At the DFT-LDA level, magnesium-site lithium (next to 1 Cu, 9 Mg and 2 Y) in Mg$_{11}$YCu (C2/m, #12) (dopant: Li, 4.55%) shows a density of electronic states g(E) within roughly 0.4 eV on either side of the Fermi level of 0.457 states/eV per atom. According to hybrid DFT (HSE06), La substituting for Ba (site 2 of 2) in Ba2SiTe4 (P21/m) (1 in 8) (remark: doubtful: this method may have relaxed the cell to another structure than the given one) has a calculated widest gap in the density of states around E$_F$ of 1.185 eV. According to DFT (r2SCAN), a neutral antimony self-interstitial in In$_3$AlP$_2$Sb$_2$ (Fmm2, #42) (periodic cell with 32 atoms) has a largest displacement magnitude among host-lattice atoms of 1.036 Å. Experiment gives undoped ZnSe (F-43m) a band gap of 2.6 eV (300 K). At the r²SCAN+D3(BJ) level, zinc-site silver in zinc selenide (sublattice concentration 1/16) shows a calculated widest gap in the density of states around E$_F$ of 1.743 eV and a calculated energy of the lowest unoccupied state relative to the highest occupied state of 0.000 eV. At the DFT (r2SCAN) level, Ta$_2$PtAl$_3$ (P6$_3$/mmc, #194) shows a lattice parameter a of 5.163 Å, a lattice parameter c of 8.001 Å, a calculated density of 11.47 g/cm³, a mean nearest-neighbor separation of 2.627 Å and an average distance from Ta to its 16 nearest neighbors of 3.006 Å. At the DFT (r2SCAN) level, a neutral platinum vacancy defect (next to 6 Hf, 2 Pt and 4 Si) in HfPtSi (P2$_1$/m, #11) (36-site supercell, all Δμ = 0 relative to the elemental phases) shows a defect formation energy of 2.99 eV. According to DFT-LDA, an AgMnSe$_2$(11-20) slab (R3m, #160) (film 7.3 angstroms in thickness) (remark: not the ground state) has a magnetization M of 1.00 μB/atom. According to WC, a neutral molybdenum vacancy defect (site 1 of 3) in WMo (Amm2, #38) (36-atom simulation cell, Mo-rich chemical potentials) (remark: doubtful: it includes the strain energy of another functional's geometry) has a defect formation energy of 3.53 eV. Measurements on VO2 (P21/c) find a work function of 4.81 eV. At the DFT (PBEsol) level, a rutile vanadium dioxide(100) slab (P4$_2$/mnm, #136) (film 9.1 angstroms in thickness) shows a workfunction of 5.70 eV. When Sn0.8Ge0.2Te (alloy, Fm-3m) is measured, the bulk modulus is 36.89 GPa (diamond-anvil synchrotron X-ray diffraction at room temperature). According to DFT (PBEsol), Sn4GeTe5 (R-3m) has a K$_0$ of 49 GPa. At the LDA+U level, Cu substituting for Ca in scheelite-type CaMoO4 (I41/a) (1 in 4) shows a total magnetic moment per cell of 1 μ_B and a largest local spin magnetic moment μ$_{spin}$ of 0.675 μ_B. According to rev-vdW-DF2, arsenic-site silver in β-arsenic telluride (sublattice concentration 1/14) has a substitution energy of 0.31 eV.